Crystal & Space group & Functional & Remark & Formation energy from the elements [eV per atom] & experiment \\
\hline
Au₃Sn₄ & R-3m & SevenNet-l3i5 (machine-learned potential) & - & -0.1 & - \\
CCl₂F₃I & Cmce & r²SCAN+D3(BJ) & - & -1.1 & - \\
NiZrO₃ & R-3 & r²SCAN & - & -2.6 & - \\
wurtzite indium antimonide & P6₃mc & MS-PBEl & - & -0.1 & InSb (F-43m): formation enthalpy -34.1 kJ/mol (298 K, tin solution calorimetry) \\
ordered Al₀.₅In₂.₅Zr₂ & P4/mmm & DFT-LDA & doubtful: it includes the strain energy of another functional's geometry & -0.3 & - \\
V₄CrS₄ & I4/m & PET-OMat-S (machine-learned potential) & - & -0.8 & - \\
LuHf₂NbO₈ & I-4m2 & HSE & - & -3.2 & - \\
La2Mg5Zn3 & C2 & GGA-PBEsol & - & -0.1 & - \\
Ir5GaAl4 & P4/mmm & r²SCAN & - & -0.9 & - \\
BaCdAg₂Te₂F₂ & P4mm & PET-MAD-S 1.6 (machine-learned potential) & - & -1.6 & - \\
Zr2TiCN2 & P3m1 & BLYP & doubtful: it includes the strain energy of another functional's geometry & -1.6 & - \\
Cu₂CdSnTe₄ & Aem2 & PET-MAD-S 1.6 (machine-learned potential) & - & -0.2 & - \\
CeNbO4 & C2/c & r²SCAN & doubtful: it includes the strain energy of another functional's geometry & -3.4 & - \\
LiZrPdIn & P-43m & GGA-PBEsol & - & -0.5 & - \\
beta-TiPt & - & HSE & - & -0.9 & - \\
NaAgO2 & Pmmm & r²SCAN & - & -0.8 & - \\
Mg₂Hf₂SnO₈ & C2/m & OFR2 & doubtful: it includes the strain energy of another functional's geometry & -2.8 & - \\
Li4FeP2 & Immm & GGA-PBEsol & - & -0.2 & - \\
Sr2Al2Te5 & P-3m1 & rev-vdW-DF2 & - & -0.9 & - \\
Co₄Ga₃Sn & P4/mmm & PET-OMat-S (machine-learned potential) & - & -0.1 & - \\
LiNbSe₃ & R-3 & MACE-MPA-0 (machine-learned potential) & - & -0.8 & - \\
Nb₄Re & I4/m & GGA-PBEsol & - & -0.2 & - \\
1T-WSe2 & P-3m1 & SCAN & doubtful: it includes the strain energy of another functional's geometry & -0.2 & WSe2 (P63/mmc): formation enthalpy -190 kJ/mol (at 298 K) \\
In₃Al₃As₂Sb₄ & P3m1 & DFT-LDA & - & -0.2 & - \\
Ag3In2 & Fddd & SevenNet-l3i5 (machine-learned potential) & - & 0.0 & - \\
ordered ZnSe₀.₁₂₅Te₀.₈₇₅ & Fmm2 & r²SCAN & - & -0.6 & - \\
BaSnScNbO₆ & R3m & r²SCAN & - & -3.0 & - \\
Pt2Mo-type VNi2 & Immm & r²SCAN & - & -0.2 & - \\
CaAg₂SnSe₄ & I-42m & HSE & - & -0.8 & - \\
Pb₄ZnS₄Te & I4/m & r²SCAN & - & -0.6 & - \\
Li2Ge2Se3 & C2/m & DFT-LDA & - & -0.6 & - \\
Ta₃WAs₄ & Cc & DFT-LDA & doubtful: it includes the strain energy of another functional's geometry & -0.4 & - \\